Computed values

Task: estimate the HSE06 hybrid DFT result for LaNbO4 (lanthanum orthoniobate) [P2/c].
Answer: theoretical minimum direct energy gap 5.302 eV
Measurements on LaNbO4 (monoclinic fergusonite, C2/c) find a band gap of 4.35 eV (powder, UV-vis diffuse reflectance).

Q: What does rev-vdW-DF2 give for a two-dimensional crystal of BiSb3Se4Te2 [Cm] (3L)?
A: The theoretical minimum direct energy gap is 0.410 eV.

Q: What does HSE06 hybrid DFT give for a sheet of TlHCl2 [P21/m] (1 layer)?
A: The theoretical minimum direct energy gap is 4.322 eV.

Task: estimate the sX-LDA result for KPtO6I [P312].
Answer: theoretical minimum direct energy gap 3.935 eV

Q: What does HISS+SOC give for the (110) surface of NaBaHgBi [F-43m] (11.3 Å film)?
A: The theoretical minimum direct energy gap is 0.861 eV.

Task: estimate the r2SCAN+D3(BJ)-ATM result for the Sr2Cu2ZnO2Se2 (100) surface [I4/mmm] (8.1 Å thick film).
Answer: theoretical minimum direct energy gap 0.739 eV
In the lab, bulk Sr2Cu2ZnO2Se2 (I4/mmm) shows a band gap of 2.16 eV (powder, diffuse reflectance).

Task: estimate the HSE12s result for a thin film exposing the (100) face of Zn2Ge3O8 (~10 Å thick, indexed on the ordered crystal's axes, outermost Zn replaced by Cd).
Answer: theoretical minimum direct energy gap 3.768 eV

Task: estimate the r2SCAN meta-GGA result for the CsZnAs (010) surface [C2/m] (10.4 Å thick film).
Answer: theoretical minimum direct energy gap 1.577 eV

Task: estimate the HSE06 hybrid DFT result for Sc2Ge2Te5 [Cm].
Answer: theoretical minimum direct energy gap 1.526 eV

Task: estimate the r2SCAN meta-GGA result for a two-dimensional crystal of 2H-tungsten(IV) telluride (2L).
Answer: theoretical minimum direct energy gap 1.115 eV

Task: estimate the HSE06+D3 result for a two-dimensional crystal of Hf4SSe6Te [Cm] (1L).
Answer: theoretical minimum direct energy gap 0.966 eV

Q: What does HSE06@PBE give for the BZrN2Cl (100) surface [I-4m2] (7.8 Å thick film)?
A: The theoretical minimum direct energy gap is 3.977 eV.

Q: What does GW (G₀W₀@r2SCAN) give for a (100) film of BeCN2 (about 9 Å thick (on the ordered crystal's own axes), with Ge for the outermost C)?
A: The theoretical minimum direct energy gap is 2.867 eV.

Task: estimate the PBE0@PBE result for gamma-TaNO.
Answer: theoretical minimum direct energy gap 4.434 eV
As measured, it has a smallest direct gap of 2.59 eV (powder, optical).

Task: estimate the HSE06 hybrid DFT result for the Sr3BeN2O (110) surface [P4/mmm] (10.6 Å thick film).
Answer: theoretical minimum direct energy gap 1.816 eV

Q: What does vdW-DF2 give for the IrAlF6 (10-10) surface [R-3] (7.1 Å thick film)?
A: The theoretical minimum direct energy gap is 0.396 eV.